Calculated properties

Q: What does r²SCAN+D3 give for B2 CuSc?
A: The volume per atom is 17 Å3/atom.
When it is measured, the volume is 17.26 Å³/atom (diffraction).

Task: estimate the hybrid DFT (HSE06) result for orthorhombic perovskite strontium zirconate (space group Pnma).
Answer: E_form -3.4 eV/atom
As measured, it has a formation enthalpy of -422.6 kcal/mol (298 K).

Task: estimate the revPBE result for VAgRb2S4 (space group Fddd).
Answer: calculated Eg (direct) 1.50 eV

Task: estimate the hybrid DFT (HSE06) result for Cr3B4 (space group Immm).
Answer: m_spin(Cr) 2.38 μ_B

Q: What does LAK give for naquite (iron monosilicide) (remark: the same as without the splitting, since it is a metal in LAK)?
A: The highest zone-center phonon frequency with LO-TO splitting is 437 1/cm.

Q: What does hybrid DFT (HSE06) give for spinel cadmium chromite (space group Fd-3m) (using the r2SCAN+U-optimized structure) (remark: on the structure from r²SCAN+U)?
A: The ε_inf is 4.46.
As measured, it has an electronic permittivity of 4.6 (cubic spinel, single crystal, infrared reflectivity fit).

Q: What does r²SCAN0 give for ferroelectric lithium niobate (space group R3c)?
A: The elastic stiffness coefficient c33 is 260 GPa, the elastic stiffness coefficient c44 is 65.4 GPa and the elastic stiffness coefficient c66 is 79.2 GPa.
Measurements on it find a C33 of 245 GPa (single crystal, constant field), a C44 of 60 GPa (trigonal, 298 K) and a C66 of 75 GPa (single crystal, constant electric field).

Q: What does r²SCAN+rVV10 give for geikielite (MgTiO3) (space group R-3)?
A: The highest zone-center phonon frequency with LO-TO splitting is 820 1/cm.

Q: What does LC-ωPBE give for PbCuAsS3 (space group Pmn21) (on the r2SCAN structure)?
A: The calculated Eg (direct) is 6.03 eV.
When PbCuAsS3 (Pmn21) is measured, the band gap is 1.33 eV (295 K).

Task: estimate the PBE+D3 result for A15 SnV3 (space group Pm-3n).
Answer: unit-cell parameter a 4.894 Å
Measurements on it find a = 4.96 Å (beta-W type, polycrystal, X-ray diffraction).

Task: estimate the BEEF-vdW result for Fe2CoGa (space group F-43m).
Answer: magnetization M 1.4 Bohr magnetons per atom
In experiments on Fe2CoGa (L2_1, Fm-3m), the saturation moment per atom is 1.27 μB.

Q: What does DFT (r2SCAN) give for iron orthotitanate (space group Imma)?
A: The magnetization M is 0.1 Bohr magnetons per atom.
As measured, Fe2TiO4 (spinel, Fd-3m) has a saturation moment per atom of 0.0514 μB.

Task: estimate the r²SCAN-L result for B3 aluminum arsenide.
Answer: E_form -0.6 eV/atom
In experiments on it, the formation enthalpy is -116.3 kJ/mol (cubic, 298 K).

Q: What does mTASK give for corundum-type Ta2Mg4O9 (space group P-3c1) (geometry optimized with r2SCAN)?
A: The calculated Eg (direct) is 5.84 eV.

Task: estimate the QSGW result for GdFeO3-type barium zirconium sulfide (cell and ions relaxed in r2SCAN+rVV10).
Answer: calculated band gap 2.4 eV
As measured, it has a band gap of 1.78 eV (powder, diffuse reflectance).

Task: estimate the optB86b-vdW result for hexagonal zinc sulfide.
Answer: volume per atom 20 Å3/atom
Measurements on it find a volume of 19.81 Å³/atom (diffraction).

Q: What does vdW-DF2 give for titanium tetrabromide (space group Pa-3)?
A: The volume per atom is 38 Å3/atom.
When it is measured, the volume is 35.67 Å³/atom (diffraction).

Q: What does optB88-vdW give for perovskite potassium nickel trifluoride (space group Pm-3m)?
A: The m_spin(Ni) is 1.54 μ_B.
Experiment gives KNiF3 (Pm-3m) an ordered moment of 2.2 μB (perovskite, for Ni).

Q: What does DFT (r2SCAN) give for monoclinic germanium phosphide?
A: The E_form is 0.0 eV/atom.
Measurements on it find a formation enthalpy of -21 kJ/mol (298.15 K).

Task: estimate the DFT (r2SCAN) result for CaTe2O5 (space group P21/c).
Answer: E_form -1.8 eV/atom

Q: What does revPBE give for blue vitriol (CuSO4·5H2O) (remark: it relaxed far from the starting structure)?
A: The m_spin(Cu) is 0.69 μ_B.

Task: estimate the AM05 result for rock-salt chromium nitride (space group Fm-3m).
Answer: calculated band gap 0.0 eV

Task: estimate the vdW-DF-cx result for zircon gadolinium vanadate.
Answer: volume per atom 14 Å3/atom
In the lab, GdVO4 (I41/amd) shows a volume of 13.63 Å³/atom (diffraction).

Q: What does r²SCANh give for ytterbium(II) chloride (space group Pbca)?
A: The unit-cell parameter a is 6.672 Å, the b-axis length is 13.069 Å and the c-axis lattice parameter is 6.919 Å.
In experiments on it, a = 6.7, b = 13.18, c = 6.96 Å (diffraction, on the paper's own axes).

Q: What does PBE+D3 give for alpha-Fe2O3 (space group R-3c)?
A: The m_spin(Fe) is 3.28 μ_B.
In experiments on Fe2O3 (R-3c), the ordered moment is 5 μB (α, corundum, for Fe, approximate, neutron diffraction).

Task: estimate the BLYP result for Th2Se5 (space group Pbcn).
Answer: E_form -1.5 eV/atom

Task: estimate the DFT (LDA) result for marcasite-type osmium diantimonide.
Answer: volume per atom 21 Å3/atom
In the lab, it shows a volume of 21.26 Å³/atom (diffraction).

Q: What does r²SCAN-L give for BeTe (space group F-43m)?
A: The unit-cell parameter a is 5.656 Å.
When it is measured, a = 5.626 Å (sphalerite, 298 K).

Task: estimate the DFT (PBE) result for Heusler MnFe2Si.
Answer: unit-cell parameter a 5.590 Å
In the lab, it shows a = 5.663 Å (L21, 298 K).

Q: What does RPBE, under hydrostatic pressure give for ilmenite iron(II) titanate (space group R-3)?
A: The bulk elastic modulus is 145 GPa.
In experiments on it, the bulk modulus is 177 GPa (ilmenite, K' fixed at 4, high-pressure X-ray diffraction).

Task: estimate the MS2 result for Nb3CuO8 (space group P21/c).
Answer: volume per atom 12 Å3/atom
In experiments on Nb3CuO8 (P21/c), the volume is 11.67 Å³/atom (diffraction).

Task: estimate the r²SCAN with independent particles and HSE06's gap, where absorption reaches 1 per μm result for hexagonal terbium indate (space group P63cm) (geometry optimized with r2SCAN) (remark: by direct transitions alone, 0.31 eV above the indirect gap; 4f levels left out).
Answer: calculated optical (excitonic) gap 3.84 eV